Calculated properties

crystal & space group & case & theory & remark & result & measured \\
\hline
Fe$_{4}$HfY & No. 216 & no spin & PBEsol & - & lattice parameter a 6.897 Å; calculated density 9.935 g/cm³; average nearest-neighbor distance 2.567 Å & - \\
TiZrSrBaO$_{6}$ & No. 216 & - & r2SCAN & - & lattice parameter a 8.129 Å; calculated density 5.688 g/cm³; average nearest-neighbor distance 2.166 Å; shortest bond length from O to its first coordination sphere 1.974 Å; first-shell O bond distance (max.) 2.091 Å & - \\
FeCoNi & Imm2 & +1% biaxial strain in the (001) plane & PBE & - & lattice parameter a 2.499 Å; unit-cell parameter b 3.613 Å; unit cell dimension c 7.524 Å; calculated density 8.483 g/cm³; average nearest-neighbor distance 2.496 Å; shortest bond length from Fe to its first coordination sphere 2.495 Å & - \\
CdZn$_{3}$S$_{2}$SeTe & No. 8 & +1.5% biaxial strain in the (001) plane & r2SCAN & - & lattice parameter a 13.59 Å; unit-cell parameter b 8.244 Å; unit cell dimension c 9.716 Å; calculated density 4.943 g/cm³; average nearest-neighbor distance 2.440 Å; shortest bond length from Te to its first coordination sphere 2.589 Å & - \\
lead(II) oxide & - & 2D form & PBE & doubtful & lattice parameter a 4.029 Å & - \\
Hf2ZrO6 & I4/mmm & - & r2SCAN & - & lattice parameter a 3.573 Å; unit cell dimension c 15.16 Å; calculated density 9.339 g/cm³; average nearest-neighbor distance 2.184 Å; shortest bond length from O to its first coordination sphere 2.182 Å; first-shell O bond distance (max.) 2.197 Å & - \\
Si2CGe & Cm & -1% biaxial strain in the (010) plane & PBEsol & - & lattice parameter a 12.47 Å; unit-cell parameter b 3.485 Å; unit cell dimension c 6.060 Å; calculated density 3.924 g/cm³; average nearest-neighbor distance 2.030 Å; shortest bond length from Ge to its first coordination sphere 2.270 Å & - \\
LaKNBr & No. 160 & -0.8% biaxial strain in the (11-20) plane & PBEsol & - & lattice parameter a 3.875 Å; unit cell dimension c 22.36 Å; calculated density 4.624 g/cm³; average nearest-neighbor distance 2.742 Å; shortest bond length from La to its first coordination sphere 2.387 Å; first-shell La bond distance (max.) 2.401 Å & - \\
Al$_{3}$YLa$_{2}$O$_{9}$ & No. 65 & +1.2% biaxial strain in the (001) plane & PBE & - & lattice parameter a 5.412 Å; unit-cell parameter b 16.22 Å; unit cell dimension c 3.746 Å; calculated density 5.977 g/cm³; average nearest-neighbor distance 2.048 Å; shortest bond length from La to its first coordination sphere 2.681 Å & - \\
InGaSb2 & P3m1 & +2% biaxial strain in the (0001) plane & PBEsol & - & lattice parameter a 4.543 Å; unit cell dimension c 7.274 Å; calculated density 5.467 g/cm³; average nearest-neighbor distance 2.719 Å; shortest bond length from In to its first coordination sphere 2.805 Å; first-shell In bond distance (max.) 2.830 Å & - \\
SnGeSSe & No. 6 & -1.5% biaxial strain in the (001) plane & r2SCAN+rVV10 & - & lattice parameter a 4.447 Å; unit-cell parameter b 3.817 Å; unit cell dimension c 11.21 Å; calculated density 5.276 g/cm³; average nearest-neighbor distance 2.547 Å; shortest bond length from S to its first coordination sphere 2.438 Å & - \\
AlCu$_{16}$V$_{6}$Lu$_{6}$ & No. 139 & - & PBE & - & lattice parameter a 8.652 Å; unit cell dimension c 12.27 Å & - \\
ZnYbS$_{2}$ & No. 166 & - & PBE & - & lattice parameter a 3.831 Å; unit cell dimension c 18.34 Å; calculated density 6.468 g/cm³; average nearest-neighbor distance 2.648 Å; shortest bond length from Zn to its first coordination sphere 2.604 Å; first-shell Zn bond distance (max.) 2.604 Å & - \\
Dy$_{5}$NiPb$_{3}$ & P6$_{3}$/mcm & - & PBE & - & lattice parameter a 9.176 Å; unit cell dimension c 6.684 Å & - \\
VGaCs$_{4}$As$_{4}$ & No. 23 & - & PBEsol & - & lattice parameter a 6.218 Å; unit-cell parameter b 7.755 Å; unit cell dimension c 14.42 Å; calculated density 4.548 g/cm³; average nearest-neighbor distance 2.820 Å; shortest bond length from As to its first coordination sphere 2.383 Å & - \\
wurtzite GaAs & P63mc & -2.4% uniaxial strain along [1-100] & PBEsol & - & lattice parameter a 3.947 Å; unit cell dimension c 6.630 Å; calculated density 5.285 g/cm³; average nearest-neighbor distance 2.438 Å; shortest bond length from As to its first coordination sphere 2.438 Å; first-shell As bond distance (max.) 2.469 Å & unstrained GaAs (P63mc): a = 3.989, c = 6.564 Å (powder); unstrained GaAs (phase not stated): density = 5.34 g/cm³ (single crystal, 4 K) \\
GaIn$_{3}$P$_{2}$As$_{2}$ & No. 8 & +1% biaxial strain in the (001) plane & PBE & - & lattice parameter a 14.16 Å; unit-cell parameter b 4.252 Å; unit cell dimension c 7.249 Å; calculated density 4.845 g/cm³; average nearest-neighbor distance 2.543 Å; shortest bond length from Ga to its first coordination sphere 2.442 Å & - \\
W$_{2}$ThLaB$_{8}$ & No. 38 & - & r2SCAN & - & lattice parameter a 3.747 Å; unit-cell parameter b 7.557 Å; unit cell dimension c 9.719 Å; calculated density 9.957 g/cm³; average nearest-neighbor distance 2.060 Å; shortest bond length from B to its first coordination sphere 1.743 Å & - \\
beta-strontium disilicide & - & -1.2% uniaxial strain along [001] & r2SCAN & - & lattice parameter a 4.461 Å; unit cell dimension c 13.65 Å; calculated density 3.515 g/cm³; average nearest-neighbor distance 2.596 Å; shortest bond length from Si to its first coordination sphere 2.307 Å; first-shell Si bond distance (max.) 2.490 Å & SrSi2 (α-ThSi2 type, I41/amd): density = 3.51 g/cm³ (high-pressure high-temperature synthesised form, X-ray diffraction); unstrained SrSi2 (I41/amd): a = 4.429, c = 13.842 Å (diffraction) \\
PtZrSi$_{2}$ & No. 31 & +3% biaxial strain in the (001) plane & PBEsol & - & lattice parameter a 4.186 Å; unit-cell parameter b 5.923 Å; unit cell dimension c 5.165 Å; calculated density 8.881 g/cm³; average nearest-neighbor distance 2.607 Å; shortest bond length from Zr to its first coordination sphere 2.710 Å & - \\
Pd$_{2}$FeCa$_{2}$Sb$_{4}$ & No. 139 & - & PBE & - & lattice parameter a 4.465 Å; unit cell dimension c 42.07 Å & - \\
ZnMgO$_{2}$ & No. 31 & - & PBE & - & lattice parameter a 3.302 Å; unit-cell parameter b 5.673 Å; unit cell dimension c 5.243 Å; calculated density 4.115 g/cm³; average nearest-neighbor distance 1.990 Å; minimum Zn–neighbor distance d$_{min}$ 2.002 Å & - \\
Ga$_{2}$SbAs & No. 25 & +2% biaxial strain in the (001) plane & PBE & - & lattice parameter a 4.322 Å; unit-cell parameter b 13.01 Å; unit cell dimension c 5.852 Å; calculated density 5.090 g/cm³; average nearest-neighbor distance 2.568 Å; shortest bond length from Ga to its first coordination sphere 2.514 Å & - \\
Sn$_{2}$Si$_{4}$CGe$_{5}$ & No. 156 & - & PBEsol & - & lattice parameter a 3.907 Å; unit cell dimension c 19.57 Å; calculated density 4.654 g/cm³; average nearest-neighbor distance 2.359 Å & - \\